Computed values

* KLaHf2O6 [Amm2, No. 38]: r²SCAN lattice constant a 8.237 Å, unit cell dimension b 5.768 Å, length of lattice vector c 5.782 Å, ρ 7.628 g/cm^3, average nearest-neighbour interatomic distance 2.187 Å
* HfZrW2P4 [Pmm2], -1.5% biaxial strain in the (010) plane: CHGNet 0.3.0 (machine-learned potential) energy difference ΔE with respect to the unstrained lattice 3.667 meV atom⁻¹, direction-averaged in-plane stress σip (positive for tension) -2.291 GPa
* TiHfCN [R3m, No. 160], uniaxial strain ε = -0.5% along [11-20]: GGA-PBE length of lattice vector c 15.41 Å, ρ 9.505 g/cm^3, average nearest-neighbour interatomic distance 2.203 Å, shortest bond length from Hf to its first coordination sphere 2.252 Å, maximum first-shell bond length around hafnium 2.261 Å, strain averaged over the two transverse directions 0.106 %
* HfSiC2 [P3m1, No. 156]: GGA-PBE direction-averaged hole mass mh (harmonic mean) 0.500 m0
* InGaAlAs3 [P3m1]: PET-OMat-S (machine-learned potential) Hill-averaged shear modulus GH 31.83 GPa, E_Hill 80.54 GPa, elastic tensor component C11 101.0 GPa, elastic tensor component C12 38.15 GPa, elastic tensor component C13 29.26 GPa, elastic tensor component C33 119.6 GPa
* LaLuN2 [P4/mmm]: HSE (remark: doubtful: the step to a band edge, which was taken from another method's bands, may not hold here) calculated bandgap 0.00 eV
* CaCNAs [R3m, No. 160]: vdW-DF-cx electron effective mass 1.40 m0
* Sn2GeSe6 [C2/m, No. 12]: LDA calculated bandgap 0.00 eV
* Ta2NbSbO10 [Pm, No. 6], uniaxial strain ε = +1% along [100]: GGA-PBE V/N 14.3 Å^3/atom
* ordered Sc0.8In0.2N [R-3m, No. 166], uniaxial strain ε = +1% along [11-20]: PET-OMAD-S (machine-learned potential) V/N 11.5 Å^3/atom
* D022 tantalum trialuminide: GGA-PBEsol V/N 15.6 Å^3/atom; vs measured: volume 15.75 Å³/atom (293 K, diffraction)
* GdAlO3 [R-3c]: rigid-ion Morse (force field) V/N 10.7 Å^3/atom; vs measured: GdAlO3 (Pnma): volume 10.38 Å³/atom (295 K, diffraction)
* α-cesium lead bromide, under uniaxial strain of -2.4% in the [111] direction, other dimensions fixed: SevenNet-l3i5 (machine-learned potential) (remark: without LO-TO splitting) highest Γ-point phonon frequency 87 cm-1
* Ga5BAs6 [P3m1], +3% biaxial strain in the (10-10) plane, other dimensions held: GGA-PBEsol average nearest-neighbour interatomic distance 2.390 Å, shortest bond length from B to its first coordination sphere 2.096 Å, maximum first-shell bond length around boron 2.096 Å
* 4H-silicon carbide, initially P63mc, polymorph 2: RPBE calculated bandgap 2.28 eV; vs measured: band gap 3.3 eV (4H, approximate)
* Au2Ni3Sn2 [C2/m, No. 12], uniaxial strain ε = -0.75% along [001]: GGA-PBE density of states N(E) averaged over approximately EF ± 0.2 eV 0.683 states/eV per atom, energy difference ΔE with respect to the unstrained lattice 0.356 meV atom⁻¹, axial stress under uniaxial loading (tensile positive) -0.749 GPa
* RuPt [P4/mmm, No. 123], +1.6% equibiaxial strain in (001), other strain components zero: GGA-PBEsol minimum optical phonon frequency ω_min at the Γ point (imaginary modes negative) 153.8 cm-1
* CdTe [P63mc]: GGA-PBEsol ρ 5.810 g/cm^3, average nearest-neighbour interatomic distance 2.813 Å, lattice constant a 4.594 Å, length of lattice vector c 30.02 Å, mean bond length between the Te site and its 4 nearest neighbours 2.814 Å; vs measured: CdTe (F-43m): density 5.85 g/cm³ (300 K)
* copper gallium oxide (CuGaO2) [R-3m, No. 166], same cell size and shape as CuInO2: PET-MAD-S 1.6 (machine-learned potential) elastic tensor component C11 56.13 GPa, elastic tensor component C12 52.49 GPa, elastic tensor component C13 25.20 GPa, elastic tensor component C33 266.0 GPa, elastic tensor component C44 37.53 GPa
* K3ZnH5 [I4/mcm, No. 140], +1.5% equibiaxial strain in (001), other strain components zero: HSE06@PBE calculated direct band gap 4.843 eV
* SrYCo4C4 [F222, No. 22]: MACE-MPA-0 (machine-learned potential) (remark: without LO-TO splitting) highest Γ-point phonon frequency 684 cm-1
* SrHfBi2Sb4 [P4/mmm]: GGA-PBE V/N 28.8 Å^3/atom
* Cu3Au-type MnPt3, under 6 GPa pressure: GGA-PBEsol lattice constant a 3.843 Å, ρ 18.73 g/cm^3, average nearest-neighbour interatomic distance 2.717 Å, shortest bond length from Mn to its first coordination sphere 2.717 Å, maximum first-shell bond length around manganese 2.717 Å, volume strain εV -2.236 %; vs measured: MnPt3 (Cu3Au type, Pm-3m) at ambient pressure: a = 3.89 Å (X-ray diffraction)
* YSbO4 [I4_1/amd, No. 141]: r²SCAN electron effective mass 0.43 m0